Computed values

DFT (LDA) gives ordered AlP₀.₂₅As₀.₅Sb₀.₂₅ [#156] an E_form of -0.41 eV/atom.
rev-vdW-DF2 gives TaSiCSn [P3m1] a cell volume per atom of 16.6 A^3/atom.
PET-OMAD-S+D3(BJ) (machine-learned potential) predicts that ordered Cd₀.₇₅Zn₀.₂₅Te₀.₅Se₀.₅ [#38] (-3.6% uniaxial strain along [001], other dimensions held) has a total energy per atom referenced to zero strain of 7.590 meV atom⁻¹ and a uniaxial stress (tension positive) of -2.381 GPa.
PET-OMAD-S (machine-learned potential) gives GeBiInSe4 [I-4m2] an E_form of -0.26 eV/atom.
DFT (LDA) predicts that Li2 O6 Ta1 V1 [#146] (on the lattice of Li2TaNbO6) has a calculated VBM–CBM gap of 2.38 eV.
DFT (PBEsol) gives Al8 Ni4 Th1 [#139] a bulk modulus of 135 GPa.
DFT (PBE) predicts that a 2D sheet of ordered ZrS₀.₅Se₁.₅ has an ionisation energy of 5.74 eV.
DFT (r2SCAN) gives Hf1 O7 Ti1 Y2 [#12] (C2/m order with 100% unlike pairs) (remark: doubtful: it includes the strain energy of another functional's geometry) a ΔE relative to the Cm configuration of 0.122 meV atom⁻¹.
hybrid DFT (HSE06) predicts that a sheet of ZrSSe has an ionisation energy of 6.49 eV.
PBE+U predicts that Fe4 Mn3 O12 Sr1 [#71] has an E_form of -1.94 eV/atom.
DFT (r2SCAN) gives InBN2 [R3m] a direction-averaged hole mass mh (harmonic mean) of 0.362 m_0.
DFT (PBE) predicts that Mo1 W6 [#148] (+1.5% biaxial strain in the (0001) plane) has a cell volume per atom of 16.4 A^3/atom.
DFT (PBE) gives Co8 Rh1 Ru1 [#156] (+1% uniaxial strain along [11-20]) a D(E) averaged from about 0.2 eV below to about 0.2 eV above EF of 1.037 states/eV per atom, a spin polarisation in the vicinity of the Fermi level of -37.60 %, a max. atomic spin moment ms of 1.742 μ_B, a total energy per atom referenced to zero strain of 0.969 meV atom⁻¹ and a uniaxial stress (tension positive) of 2.778 GPa.
PW91 gives zincblende mercury sulfide a polycrystalline longitudinal elastic wave velocity vl of 3.161 km s⁻¹, an aggregate shear-wave velocity VS of 1.470 km s⁻¹ and a Debye characteristic temperature from elastic data of 164.1 K. Experimentally, HgS (cinnabar, P3121) has a longitudinal speed of sound of 2.4 km/s and a transverse speed of sound of 1.27 km/s. Experimentally, HgS (phase not stated) has a Debye temperature of 152 K (calorimetric, extrapolated to 0 K).
DFT (PBEsol) gives ordered Zn₀.₅Hg₀.₅Se₀.₅Te₀.₅ [#160] (-1.5% biaxial strain in the (10-10) plane) a total energy per atom referenced to zero strain of 2.966 meV atom⁻¹ and a mean in-plane stress (negative in compression) of -1.112 GPa.
PBE+D3(BJ) predicts that calcium orthogermanate (Ca₂GeO₄) [#55] has a calculated VBM–CBM gap of 2.90 eV.
WC gives Nb1 O4 V1 [#65] (+2.25% uniaxial strain along [001]) a total magnetic moment per atom of 0.33 μB/atom.
DFT (PBEsol) predicts that ordered In₀.₄Ga₀.₂Al₀.₄N [#160] has a cell volume per atom of 12.6 A^3/atom.
DFT (PBEsol) predicts that europium(II) hydride (EuH₂) [#225] (remark: doubtful) has a D(E) averaged from about 0.2 eV below to about 0.2 eV above EF of 0.981 states/eV per atom and a spin polarisation in the vicinity of the Fermi level of 90.47 %.
vdW-DF-cx gives Hg3 Mg1 O6 Zn2 [#156] an E_form of -1.18 eV/atom.
MACE-MPA-0 (machine-learned potential) predicts that Ir1 O4 Ru1 [#65] (-2.25% biaxial strain in the (100) plane, other dimensions held) has a total energy per atom referenced to zero strain of 23.86 meV atom⁻¹ and a mean in-plane stress (negative in compression) of -16.54 GPa.
DFT (PBEsol) gives B1 Rb1 Se3 [#14] (+1.6% biaxial strain in the (100) plane, other dimensions held) a me* of 0.88 m_0.
DFT (LDA) gives Ge1 Pb2 [#225] an elastic constant C44 of 2.67 GPa, a ν (Hill average) of 0.456, a polycrystalline longitudinal elastic wave velocity vl of 2.406 km s⁻¹, an aggregate shear-wave velocity VS of 0.686 km s⁻¹ and a Debye characteristic temperature from elastic data of 76.44 K.
DFT (PBEsol) predicts that CaPbTi2O6 [P4/mmm] has a cell volume per atom of 11.7 A^3/atom.
DFT (PBEsol) predicts that AsAlNSb [R3m] has a cell volume per atom of 20.2 A^3/atom.
r2SCAN+D4 gives Ba1 Bi1 Cl1 O2 [#63] (+2% biaxial strain in the (001) plane) a lowest zone-center optical phonon frequency (negative if imaginary) of 72.04 1/cm.
rev-vdW-DF2 predicts that PtSbTe3 [R-3m] has an E_form of -0.19 eV/atom.
DFT (r2SCAN) predicts that Ag2Te [Cmce] has a cell volume per atom of 23.9 A^3/atom. Measurements on Ag2Te (P21/c) find a volume of 22.56 Å³/atom (297 K, diffraction).
DFT (PBEsol) predicts that FePd [Pm-3m] (at 1.5 GPa) (remark: not the ground state) has a cell volume per atom of 13.4 A^3/atom.
rigid-ion Morse (force field) predicts that Ba1 O6 Sn1 Sr1 Zr1 [#216] (+2% biaxial strain in the (001) plane) has a total energy per atom referenced to zero strain of 11.70 meV atom⁻¹ and a mean in-plane stress (negative in compression) of 6.310 GPa.
MACE-MPA-0 (machine-learned potential) gives O3 Sb1 Sc1 [#160] a cell volume per atom of 15.4 A^3/atom.
GW (G0W0@PBE) gives ordered Sc₀.₅In₀.₂₅Ga₀.₂₅N [#156] a calculated VBM–CBM gap of 2.04 eV.